Computed values

Q: What does PBE give for CoNiCu2 [Cmmm]?
A: The volume is 11 Å³/atom.

Task: estimate the PBEsol result for Ru3Cu2NiAl6 [Cmmm, orthorhombic] (-2.4% uniaxial strain along [010]).
Answer: volume 13 Å³/atom

Task: estimate the MEAM (force field) result for FeCo3 [Cmmm, orthorhombic] (-2.4% biaxial strain in the (001) plane).
Answer: volume 11 Å³/atom

Task: estimate the PBEsol result for SnGe3S4 [Pm] (-0.5% uniaxial strain along [100]).
Answer: volume 21 Å³/atom

Task: estimate the PET-OMat-S (machine-learned potential) result for monoclinic Ga2Se3.
Answer: volume 26 Å³/atom
Measurements on Ga2Se3 (Cc) find a volume of 24.56 Å³/atom (diffraction).

Q: What does r2SCAN give for Al3BSb2As2 [Pmm2, orthorhombic]?
A: The volume is 23 Å³/atom.

Q: What does LDA give for corundum-type In2O3 [R-3c]?
A: The volume is 12 Å³/atom.
As measured, it has a volume of 12.61 Å³/atom (diffraction).

Task: estimate the PET-OMat-S (machine-learned potential) result for Mg2Hg4S5Se [P3m1, trigonal].
Answer: volume 26 Å³/atom

Q: What does CHGNet 0.3.0 (machine-learned potential) give for Ti4AlN3 [P63/mmc] (+1.6% biaxial strain in the (0001) plane)?
A: The volume is 12 Å³/atom.
Measurements on unstrained Ti4AlN3 (P63/mmc) find a volume of 11.33 Å³/atom (diffraction).

Q: What does RPBE give for CuO [P4_2/mmc, tetragonal] (at 4 GPa)?
A: The volume is 11 Å³/atom.
When CuO (C2/c) at ambient pressure is measured, the volume is 10.13 Å³/atom (diffraction).

Q: What does PBEsol give for Pb3ZnS4 [R-3m, rhombohedral] (at 4 GPa)?
A: The volume is 22 Å³/atom.

Task: estimate the PBE result for PbGe [I-4m2, tetragonal].
Answer: volume 26 Å³/atom

Task: estimate the r2SCAN result for ordered Cd0.8Hg0.2Se [P3m1, trigonal] (P3m1 order with 20% unlike pairs).
Answer: volume 29 Å³/atom

Q: What does non-SCC DFTB+LJ (tight binding) give for C5Si [P3m1, trigonal] (-1.5% biaxial strain in the (0001) plane)?
A: The volume is 8 Å³/atom.

Task: estimate the PBE result for Ni16Cd6Ge7 [Fm-3m, cubic].
Answer: volume 14 Å³/atom

Q: What does r2SCAN give for anatase TiO2 [I41/amd] (-1.5% biaxial strain in the (001) plane)?
A: The volume is 11 Å³/atom.
When unstrained TiO2 (I41/amd) is measured, the volume is 12.01 Å³/atom (diffraction).

Q: What does PBE give for ZrTi3N4 [Cmmm] (+0.8% biaxial strain in the (001) plane)?
A: The volume is 10 Å³/atom.

Q: What does PBEsol give for YScGa4N6 [Cm, monoclinic]?
A: The volume is 13 Å³/atom.

Q: What does PBE+U give for Li7Co3Mn2O12 [C2/m, monoclinic]?
A: The volume is 8 Å³/atom.

Task: estimate the r2SCAN result for ZrPd4AuZn2 [R-3m] (at 10 GPa).
Answer: volume 15 Å³/atom

Task: estimate the MACE-MPA-0 (machine-learned potential) result for Cs2SbCl6 [I41/amd] (-4.5% biaxial strain in the (100) plane).
Answer: volume 34 Å³/atom

Task: estimate the rigid-ion Morse (force field) result for MgNiCr4O8 [F-43m, cubic] (+1.2% biaxial strain in the (111) plane).
Answer: volume 11 Å³/atom

Q: What does SevenNet-0+D3(BJ) (machine-learned potential) give for SnSrHf2O6 [Amm2, orthorhombic]?
A: The volume is 14 Å³/atom.

Task: estimate the PET-OMAD-S (machine-learned potential) result for Mg14SiBi [Amm2, orthorhombic] (+0.75% biaxial strain in the (001) plane).
Answer: volume 22 Å³/atom

Q: What does PBEsol give for SnGaGe2 [Pmm2]?
A: The volume is 20 Å³/atom.

Task: estimate the GFN1-xTB (tight binding) result for ordered In0.25Ga0.625Al0.125P [P3m1, trigonal] (+3% uniaxial strain along [1-100]).
Answer: volume 23 Å³/atom

Task: estimate the PBEsol result for Ba3In2O5F2 [I4/mmm, tetragonal].
Answer: volume 16 Å³/atom

Q: What does PBEsol give for AgBiO2 [R-3m, rhombohedral]?
A: The volume is 15 Å³/atom.

Q: What does PBEsol give for ordered Sn0.5Ge0.5N [R3m, rhombohedral]?
A: The volume is 16 Å³/atom.

Q: What does SevenNet-0+D3(BJ) (machine-learned potential) give for gamma-GaSe (-0.8% biaxial strain in the (0001) plane)?
A: The volume is 24 Å³/atom.
In the lab, unstrained GaSe (P63/mmc) shows a volume of 24.24 Å³/atom (diffraction).

Q: What does PBE give for Fe7Ni [C2/m, monoclinic]?
A: The volume is 12 Å³/atom.

Q: What does PET-OMat-S (machine-learned potential) give for GeSiCSn [R3m, rhombohedral] (-3% biaxial strain in the (0001) plane)?
A: The volume is 18 Å³/atom.